When rhombohedral SnIrF$_{6}$ (R$\bar{3}$, #148) is calculated with PBEsol, the ΔH$_{f}$ is -1.8 eV per atom. We ran MACE-MPA-0 (machine-learned potential) on rhombohedral Ta$_{3}$Ti$_{5}$ (R32, #155) (remark: without LO-TO splitting) and found that its highest-frequency Γ mode without LO–TO splitting is 229 1/cm. We ran r²SCAN on orthorhombic HfZr$_{2}$Ni$_{4}$Ge$_{4}$ (Immm, #71) (+0.5% [100] uniaxial strain) and found that its density of electronic states g(E) within roughly 0.4 eV on either side of the Fermi level is 0.404 states/eV per atom, its ΔE vs. the undeformed cell is 0.270 meV per atom and its axial stress under uniaxial loading (tensile positive) is 1.137 GPa. We ran HSE06+D3 on trigonal ZrSnPtS$_{6}$ (P3m1, #156) (+1% biaxial (0001) strain at constant perpendicular cell length) and found that its theoretical minimum direct energy gap is 2.034 eV, its ΔE vs. the undeformed cell is 2.463 meV per atom and its average in-plane stress (σ$_{xx}$ + σ$_{yy}$)/2 (tensile > 0) is 1.894 GPa. When cubic CsMnC$_{3}$N$_{3}$ (Fm$\bar{3}$m, #225) (-1.5% [111] uniaxial strain) is calculated with PET-OMat-S (machine-learned potential), the ΔE vs. the undeformed cell is 0.305 meV per atom and the axial stress under uniaxial loading (tensile positive) is -0.425 GPa. We ran r²SCAN on orthorhombic TaVAl$_{6}$ (Cmmm, #65) ((010)-plane biaxial strain: -2%) and found that its theoretical bandgap energy is 0.0 eV. When trigonal Zr$_{2}$TiCN$_{2}$ (P3m1, #156) is calculated with r²SCAN, the atomic volume is 12 Å^3/atom. When cubic TaNiAgAl (F$\bar{4}$3m, #216) is calculated with PBEsol, the density of electronic states g(E) within roughly 0.2 eV on either side of the Fermi level is 0.601 states/eV per atom and the Fermi velocity averaged over the Fermi surface is 3.025 10⁵ m/s. When tetragonal Na$_{2}$TlPO$_{4}$ (I$\bar{4}$2m, #121) is calculated with HSE06+BSE, the exciton binding energy (lowest direct state) is 0.856 eV, the spectral position of the lowest-energy bright exciton is 3.916 eV and the refractive index at 589 nm including excitonic effects is 1.989. When trigonal MgCd$_{4}$Zn$_{3}$S$_{8}$ (P3m1, #156) is calculated with LDA (remark: doubtful: it includes the strain energy of another functional's geometry), the ΔH$_{f}$ is -0.9 eV per atom. When bcc iron (Im$\bar{3}$m, #229) is calculated with PBEsol, the c$_{12}$ is 175.0 GPa, the c$_{44}$ is 128.0 GPa, the maximum local spin moment is 2.071 Bohr magnetons, the Poisson's ratio (Hill) is 0.300, the polycrystalline longitudinal elastic wave velocity v$_{l}$ is 6.530 km/s and the transverse elastic wave velocity in the polycrystal is 3.491 km/s. In the lab, it shows a C12 of 136 GPa (single crystal, 300 K), a C44 of 116.5 GPa (bcc, single crystal, 298 K), an ordered moment of 2.2 μB (bcc, for Fe, 0 K, neutron diffraction), a Poisson's ratio of 0.29 (polycrystal, 295 K), a longitudinal speed of sound of 5.95 km/s (polycrystal, 295 K) and a transverse speed of sound of 3240 m/s (298 K, Armco iron). We ran HSE06+BSE on orthorhombic CH$_{3}$Cl (Cmc2$_{1}$, #36) and found that its exciton binding energy (lowest direct state) is 2.753 eV, its spectral position of the lowest-energy bright exciton is 5.965 eV and its refractive index at 589 nm including excitonic effects is 1.660. When cubic Laves phase ScIr$_{2}$ is calculated with PBEsol+D3(BJ), the density of electronic states g(E) within roughly 0.2 eV on either side of the Fermi level is 0.702 states/eV per atom, the polycrystalline shear modulus in the Voigt-Reuss-Hill approximation is 121.6 GPa, the modulus of elasticity (Hill average) is 314.8 GPa, the c$_{11}$ is 373.2 GPa, the c$_{12}$ is 196.3 GPa and the c$_{44}$ is 150.5 GPa. When tetragonal NaHg$_{2}$GaS$_{4}$ (I$\bar{4}$2m, #121) ((001)-plane biaxial strain: +2.25%) is calculated with HSE06, the theoretical bandgap energy is 1.6 eV. When ZrNAt (Pmmn) is calculated with r2SCAN+SOC, the theoretical bandgap energy is 0.6 eV. When Ge2Si2C (Imm2) (-1.2% biaxial strain in the (100) plane) is calculated with r²SCAN, the atomic volume is 17 Å^3/atom. When rhombohedral Rh$_{3}$Sn$_{4}$ (R$\bar{3}$m, #166) is calculated with r²SCAN, the ΔH$_{f}$ is -0.3 eV per atom. When trigonal Ga$_{2}$Al$_{2}$PAs$_{3}$ (P3m1, #156) is calculated with PBEsol+D3(BJ), the atomic volume is 22 Å^3/atom. When hexagonal W$_{3}$VSe$_{8}$ (P$\bar{6}$m2, #187) ((10$\bar{1}$0)-plane biaxial strain: -1.6%) is calculated with rev-vdW-DF2, the atomic volume is 20 Å^3/atom. We ran SevenNet-l3i5 (machine-learned potential) on trigonal Pd$_{4}$In$_{3}$Sn$_{2}$Sb (P3m1, #156) and found that its minimum optical phonon frequency ω$_{min}$ at the Γ point (imaginary modes negative) is 31.44 1/cm. We ran MN15 on orthorhombic Ge$_{4}$SPoTe$_{2}$ (Fmm2, #42) (+2.4% biaxial (001) strain at constant perpendicular cell length) and found that its theoretical minimum direct energy gap is 2.023 eV. We ran r2SCAN+D3(BJ) on CdI2-type zirconium diselenide and found that its polycrystalline shear modulus in the Voigt-Reuss-Hill approximation is 24.06 GPa, its modulus of elasticity (Hill average) is 58.60 GPa, its c$_{11}$ is 118.5 GPa, its c$_{12}$ is 24.34 GPa and its c$_{13}$ is 8.91 GPa. We ran HSE06 on hexagonal Zr$_{3}$Ti$_{3}$Sn$_{2}$Pb (P$\bar{6}$2m, #189) and found that its atomic volume is 21 Å^3/atom. We ran r²SCAN on hcp Mg (P63/mmc) and found that its theoretical bandgap energy is 0.0 eV. Experiment gives it a band gap of 0 eV (a metal, no gap).